Simulation summary

Formula  Symmetry  Functional  Result  measured
GaCl3  C2/m  hybrid DFT (HSE06)  theoretical least direct gap 5.83 eV  -
AlB2-type TiB2  P6/mmm  vdW-DF-cx  isotropic shear modulus 261 GPa; isotropic Young's modulus 586 GPa; isotropic Poisson's ratio 0.122; elastic constant C11 656 GPa; elastic constant C12 69.4 GPa; elastic constant C13 110 GPa  shear modulus 255 GPa (polycrystal, 293 K, evaluated trend of published measurements), Young's modulus 560 GPa (298 K), Poisson's ratio 0.11 (polycrystal), C11 660 GPa (single crystal, dynamic resonance), C12 48 GPa (single crystal, dynamic resonance), C13 95.25 GPa (single crystal, 300 K)
rhombohedral B4C  R-3m  DFT (r2SCAN)  energy of formation -0.05 eV/atom  formation enthalpy -17.1 kcal/mol (298 K)
TlCl  Pm-3m  r2SCANh  isotropic shear modulus 11.2 GPa; isotropic Young's modulus 29.8 GPa; isotropic Poisson's ratio 0.323; elastic constant C11 47.5 GPa; elastic constant C12 18.4 GPa; elastic constant C13 18.4 GPa  shear modulus 9.3 GPa, Young's modulus 24 GPa, Poisson's ratio 0.324 (CsCl type, 298 K, Hill average from single-crystal constants, ultrasonic pulse), C11 40.3 GPa (single crystal), C12 15.3 GPa (single crystal)
cyclohexasulfur (S)  -  HSEsol  lattice constant a 10.636 Å; lattice constant c 4.467 Å  a = 10.818, c = 4.28 Å (rhombohedral, S6 rings, 298 K, X-ray diffraction)
antimonselite (Sb2Se3)  -  HSEsol  volume 27.1 Å³/atom  volume 27.09 Å³/atom (diffraction)
lacunar spinel AlV4S8  F-43m  HSE06+D3  net moment 0.54 μB/atom  -
Ti3GeC2  P63/mmc  DFT (r2SCAN)  net moment 0.00 μB/atom  -
zircon-type LuVO4  -  BLYP  highest phonon at Γ with LO-TO splitting 911 cm⁻¹  -
orthorhombic SiSe2  Ibam  rVV10  volume 28.2 Å³/atom  volume 28.25 Å³/atom (diffraction)
B2 ScAg  Pm-3m  r2SCAN+D4  energy of formation -0.26 eV/atom  formation enthalpy -52.5 kJ/mol, or -0.272 eV/atom
NiCr2O4  Fd-3m  AM05  bulk modulus 193 GPa  NiCr2O4 (I41/amd): bulk modulus 183 GPa (powder, 300 K, synchrotron XRD in helium-loaded diamond-anvil cell)